Simulation summary

Mg$_7$O$_6$F$_2$ (space group P$\bar{3}$m1, trigonal)
functional: hybrid DFT (HSE06)
computed lowest direct bandgap: 6.62 eV

CsHf$_2$Zr$_3$N$_6$ (space group P$\bar{3}$m1, trigonal)
functional: DFT (r2SCAN)
formation enthalpy: -1.69 eV per atom

PbTa2S4 (space group Pmc21)
functional: DFT (r2SCAN)
bulk modulus B: 80 GPa

PbAlSbO$_6$ (space group P312, trigonal)
functional: hybrid DFT (HSE06)
computed energy gap: 3.19 eV

AlTaN2 (space group P63mc)
functional: a fit to the RPA's screening (on r²SCAN's bands)
screening parameter: 1.44 Å⁻¹

Ba5Ge3 (space group I4/mcm)
functional: DFT (r2SCAN)
cell volume per atom: 38.1 Å^3/atom
measured: Ba5Ge3 (P4/ncc): volume = 37.54 Å³/atom (298 K, diffraction)

Ta12As9S8 (space group R3m)
functional: DFT (r2SCAN)
mass per unit volume: 9.68 g/cm3
cohesion energy: 5.81 eV per atom
total density of states (TDOS) at E$_F$: 0.198 per eV per atom

Al$_2$(TeO$_3$)$_3$ (10$\bar{1}$1) surface (space group P6$_3$/m, hexagonal)
functional: r²SCAN+rVV10
IP: 6.82 eV

BiP$_9$ (space group P2$_1$/c, monoclinic)
functional: hybrid DFT (HSE06)
computed lowest direct bandgap: 2.48 eV
mass per unit volume: 2.91 g/cm3

LiCu$_3$ (0001) surface (space group P6$_3$/mmc, hexagonal)
functional: DFT (r2SCAN)
WF: 4.03 eV

Be2Si2AsP3 (space group C2)
functional: DFT (r2SCAN)
modulus of elasticity in shear: 73 GPa
E: 175 GPa

Ni$_7$FeO$_8$ (space group Fm$\bar{3}$m, cubic)
functional: r²SCAN+U
maximum local magnetic moment: 3.42 μ_B
saturation magnetic polarisation J$_s$: 0.16 T
ferromagnetic stabilization energy relative to the lowest competing magnetic order: -101 meV per magnetic atom

NiIrGe$_2$ (100) surface (space group P2$_1$/c, monoclinic), no spin
functional: r²SCAN+rVV10
WF: 4.71 eV

Hf$_2$TaNbC$_4$ (space group R$\bar{3}$m, rhombohedral)
functional: DFT (r2SCAN)
bulk modulus B: 286 GPa

Cs3Bi2Ta3O12 (space group P21/m)
functional: r²SCAN+rVV10
⟨γ⟩_Wulff: 0.26 J/m²
fraction of the Wulff shape covered by the predominant {hkl} family: 68 %
flatness of the Wulff construction: 4.05
elongation of the equilibrium crystal habit: 1.04
equilibrium morphology sphericity: 0.64
nanoparticle formation energy (size 5 nm): -2.386 eV per atom

TiMo$_2$B$_4$ (110) surface (space group Immm, orthorhombic)
functional: DFT (r2SCAN)
surface energy per unit area: 2.78 J/m²